compound & space group & system & lab value & theory & remark & result \\
\hline
Mg2CdS3 & Cc & - & - & DFT-HSE06 & - & calculated band gap E$_{g}$ 3.58 eV \\
Zr$_{2}$VB$_{4}$ & Immm, #71 & at the lattice parameters of Ta$_{2}$VB$_{4}$ & - & DFT-PBEsol & - & lowest zone-centre optic mode frequency (negative when imaginary) 202.5 cm-1 \\
BiO$_{2}$ & C2/c, #15 & -2.4% uniaxial strain parallel to [100] & - & DFT-r2SCAN & - & energy relative to the unstrained structure 4.258 meV atom⁻¹; axial stress under uniaxial loading (tensile positive) -3.973 GPa \\
MgZnCdSSe$_{2}$ & Cc, #9 & - & - & vdW-DF2 & - & atomic volume 27.3 Å^3/atom \\
CrMn$_{2}$Ni & P4/mmm, #123 & [100] axis strained by +1.5%, remaining dimensions unchanged & - & PET-OMat-S (machine-learned potential) & without LO-TO splitting & highest phonon wavenumber at q = 0 (without LO–TO splitting) 262 cm-1 \\
high-temperature BaSiO$_{3}$ & - & - & refractive index = 1.67 & DFT-r2SCAN & - & average high-frequency dielectric constant 2.842; long-wavelength index of refraction (isotropic average) 1.686 \\
Hf$_{3}$NiN & Cmcm, #63 & - & - & DFT-PBEsol & - & calculated band gap E$_{g}$ 0.00 eV \\
BTe & R$\bar{3}$m, #166 & - & - & r2SCAN+D3(BJ) & - & atomic volume 20.7 Å^3/atom \\
MoZn$_{6}$ & Fm$\bar{3}$m, #225 & - & - & DFT-r2SCAN & - & ρ(300 K) 55.0 μΩ cm \\
Be$_{2}$Mg$_{2}$STe$_{3}$ & P$\bar{4}$m2, #115 & - & - & DFT-r2SCAN & without LO-TO splitting & highest phonon wavenumber at q = 0 (without LO–TO splitting) 481 cm-1 \\
InAl2GaAsP3 & Pm & - & - & DFT-r2SCAN & - & ΔE$_{f}$ -0.55 eV/atom \\
AgTlS & P-6m2 & - & - & DFT-PBEsol & - & Voigt–Reuss–Hill shear modulus 12.50 GPa; aggregate Young's modulus Y (VRH) 34.51 GPa; ν$_{VRH}$ 0.380; v$_{L}$ (polycrystal) 2.806 km s⁻¹; isotropic aggregate V$_{S}$ 1.234 km s⁻¹; Debye temperature (elastic) 145.4 K \\
Hf2AlSi2 & Immm & -1.6% biaxial strain in the (010) plane & - & DFT-r2SCAN & - & atomic volume 16.3 Å^3/atom \\
Mn$_{3}$FeNi$_{2}$ & P4/mmm, #123 & (110) biaxial strain, ε = -1.5% & - & DFT-r2SCAN & - & atomic volume 12.0 Å^3/atom \\
2H-GaS & - & - & volume = 21.57 Å³/atom (diffraction) & r2SCAN+D4 & - & atomic volume 21.5 Å^3/atom \\
NaBaSF & P4/nmm & +2.4% uniaxial strain along [001] & - & DFT-HSE06 & - & calculated lowest direct band-gap energy E$_{dir}$ 4.274 eV \\
In$_{3}$AsSb$_{2}$ & Imm2, #44 & - & - & DFT-r2SCAN & - & lowest zone-centre optic mode frequency (negative when imaginary) 43.31 cm-1; lattice thermal conductivity (κ$_{xx}$ + κ$_{yy}$ + κ$_{zz}$)/3 at 300 K 12.20 W/mK; directionally averaged lattice thermal conductivity at 300 K without isotope scattering 12.24 W/mK \\
cubic ZnS & - & +2% (110) biaxial strain, out-of-plane dimension fixed & unstrained ZnS (β, F-43m): band gap = 3.66 eV & DD-PBE0 & - & calculated lowest direct band-gap energy E$_{dir}$ 3.128 eV \\
RbBeBr$_{2}$Cl & Cmc2$_{1}$, #36 & - & - & PET-OMat-S (machine-learned potential) & doubtful: it relaxed to a cell whose proportions differ from the given one's by over 8% & ΔE$_{f}$ -1.62 eV/atom \\
Cs2OsO2F4 & C2/m & +2.4% uniaxial strain along [001] & - & DFT-HSE06 & - & calculated lowest direct band-gap energy E$_{dir}$ 3.166 eV \\
ordered Ga$_{0.875}$Al$_{0.125}$S & P3m1, #156 & - & - & HSE06+D3(BJ) & - & ΔE$_{f}$ -0.87 eV/atom \\
Ba$_{2}$TiMnSe$_{6}$ & P$\bar{3}$m1, #164 & (0001) biaxial strain, ε = +1.5% & - & SCAN & not the ground state & net magnetization 0.30 μB per atom \\
YGaH6 & R-3m & +1% biaxial strain in the (0001) plane & - & LAK & - & DOS within ~0.2 eV of E$_{F}$ 0.051 states/eV per atom \\
ordered ZrAl$_{0.5}$In$_{0.5}$ & Pmmm, #47 & - & - & DFT-r2SCAN & - & atomic volume 20.6 Å^3/atom \\
AgNi & Pm$\bar{3}$m, #221 & - & - & DFT-PBEsol & - & calculated band gap E$_{g}$ 0.00 eV \\
FeO & Cmc21 & on the lattice of MnO & - & OFR2 & - & net magnetization 0.00 μB per atom \\
VTiGe & P$\bar{6}$2m, #189 & - & - & r2SCAN+rVV10 & - & DOS within ~0.2 eV of E$_{F}$ 0.735 states/eV per atom \\
K2CdSnS4 & I-42m & at 1.5 GPa & - & r2SCAN+D3(BJ)-ATM & - & average high-frequency dielectric constant 4.668; long-wavelength index of refraction (isotropic average) 2.160; double refraction (n$_{e}$ − n$_{o}$) 0.274 \\
BaPt$_{2}$In$_{2}$ & I4/mmm, #139 & - & - & AM05 & - & atomic volume 23.7 Å^3/atom \\
AlGa$_{3}$SbAs$_{3}$ & Pm, #6 & - & - & DFT-r2SCAN & - & avg. NN distance at the Ga site (4 neighbors) 2.514 angstrom \\
InAl3NSb3 & R3m & - & - & DFT (LDA) & - & atomic volume 24.7 Å^3/atom \\
CuAl2-type Ta2Ni & I4/mcm & -3% biaxial strain in the (001) plane & unstrained Ta2Ni (I4/mcm): volume = 15.55 Å³/atom (diffraction) & EAM (force field) & - & atomic volume 15.1 Å^3/atom \\